{"compound": "orthorhombic InGaAlP₃", "space_group": "Imm2, orthorhombic", "method": "PBE", "cell volume per atom [A^3/atom]": 22.6}
{"compound": "tetragonal rutile SnO₂", "system": "ε_biax = +3% in the (001) plane", "method": "PBE+D3", "cell volume per atom [A^3/atom]": 13.2, "experimental value": "unstrained SnO2 (P42/mnm): volume = 11.92 Å³/atom (diffraction)"}